Computed values

crystal & symmetry & case & functional & remark & result & lab value \\
\hline
ZnBeO$_2$ & I$\bar{4}$2d & (110) surface, 6.1 Å thick & PBE & - & average distance from each atom to its closest neighbor 1.671 Å; slab thickness between the outermost nuclei 4.880 Å; minimum atomic pair distance r$_{min}$ 1.536 Å & - \\
4H-SnS$_2$ & - & 2D slab, thickness of 3 layers & HSE06@PBE & - & calculated E$_g$ (direct) 2.384 eV & bulk SnS2 (P-3m1): smallest direct gap 2.88 eV (optical measurement) \\
Au$_2$LiKS$_2$ & Amm2 & (010) surface, 14.7 Å thick & HSE06@PBE & doubtful: the cells may differ in a second way, such as a distortion that only some of them made, so their differences needn't come from the stated change & E$_{vac}$ − E$_{VBM}$ 5.33 eV & - \\
Rh$_3$LiNa$_2$O$_6$ & C2/m & - & PBEsol & - & V/N 10.3 Å³ per atom & - \\
NbZr$_3$N$_4$ & I4/mmm & - & LDA & - & average DOS within approximately ±0.4 eV of the Fermi level 0.404 states/eV per atom & - \\
MgHg2S2Se & P3m1 & - & PBE+D3(BJ) & doubtful: it includes the strain energy of another functional's geometry & formation energy from the elements -0.61 eV/atom & - \\
VTiO$_4$ & Cmmm & (100) surface, 13.0 Å thick & PW91 & - & magnetization M 0.17 μ_B/atom & - \\
ordered Ga$_{0.4}$Al$_{0.6}$As & Cm & lead incorporated on the gallium sublattice (site 2 of 2), 1 out of 6 & r²SCAN & - & a-axis length 7.019 Å; lattice parameter b 4.050 Å; cell parameter along the c axis 16.69 Å; mean dopant–neighbour distance over the 4 closest atoms 2.760 Å; relative change in mean atomic volume 2.938 % & - \\
SnHf$_3$Se$_8$ & P$\bar{3}$m1 & 2D slab, thickness of 2 layers & LDA & - & calculated E$_{gap}$ 0.00 eV & - \\
ordered Sn$_{0.5}$Si$_{2.5}$C & P$\bar{4}$2m & - & PBEsol & doubtful: the cell and its end members may not have kept one structure & mixing energy relative to Sn$_3$Si$_5$ and Si$_5$C$_3$ in the P$\bar{4}$3m structure 208.2 meV per atom & - \\
rutile-type VF$_2$ & - & (001) surface, 6.6 Å thick & LDA+U & - & max. atomic spin moment m$_s$ 2.649 μB & - \\
NbTa$_3$Hf$_2$C$_6$ & Pm & boron incorporated on the carbon sublattice (site 2 of 6), 1 out of 12 & SevenNet-0 (machine-learned potential) & - & energy of substitution 0.44 eV & - \\
AlCo & - & film, in (110) orientation,, thickness ≈ 8 Å, Fe substituted for the outermost Al & PBEsol & - & average distance from each atom to its closest neighbor 2.401 Å; distance between the outermost atomic planes 5.942 Å; distance from a substituted site to the nearest host atom in the film 2.389 Å & - \\
GaAgNiMn & P4mm & (110) surface, 8.1 Å thick & PBE & - & average distance from each atom to its closest neighbor 2.523 Å; slab thickness between the outermost nuclei 6.562 Å; minimum atomic pair distance r$_{min}$ 2.342 Å & - \\
InSc$_3$YN$_5$ & I4mm & magnesium incorporated on the yttrium sublattice, 1 out of 5 & PBEsol & - & a-axis length 3.234 Å; cell parameter along the c axis 22.90 Å; mean dopant–neighbour distance over the 6 closest atoms 2.293 Å; relative change in mean atomic volume -1.303 % & - \\
L12 CuAu$_3$ & - & (111) surface, 11.5 Å thick & r²SCAN & - & WF 5.12 eV & - \\
A15 Nb$_3$Sb & - & - & AM05 & - & formation energy from the elements -0.36 eV/atom & - \\
CuAu$_2$ & P$\bar{3}$m1 & (0001) surface, 6.6 Å thick & LDA (VWN) & doubtful: the k-mesh, or the interpolation on it, may be too coarse & average DOS within approximately ±0.2 eV of the Fermi level 0.311 states/eV per atom & - \\
TiPtSi2 & Pmc21 & (010) surface, 14.0 Å film & LDA & doubtful: it includes the strain energy of another functional's geometry & surface energy per unit area 1.69 J/m^2 & - \\
Sc2InGaO6 & R3 & Cd substituting for Ga, 1 in 4 & r²SCAN & - & energy of substitution 3.99 eV & - \\
wurtzite GaN & P63mc & - & PBE & - & V/N 11.9 Å³ per atom & volume 11.52 Å³/atom (diffraction) \\
S & P3121 & Sb substituting for S, 1 in 27 & HSE06@PBE & - & calculated energy separation between the highest filled and lowest empty states 1.645 eV; total spin magnetic moment of the cell 1 μB; max. atomic spin moment m$_s$ 0.290 μB & - \\
Zr$_2$CS MAX phase & - & chlorine incorporated on the sulfur sublattice, 25% Cl substitution & vdW-DF-cx & - & average DOS within approximately ±0.4 eV of the Fermi level 0.300 states/eV per atom & - \\
trigonal Te & - & - & HSE06 & - & calculated E$_g$ (direct) 0.602 eV & band gap 0.33 eV (298 K) \\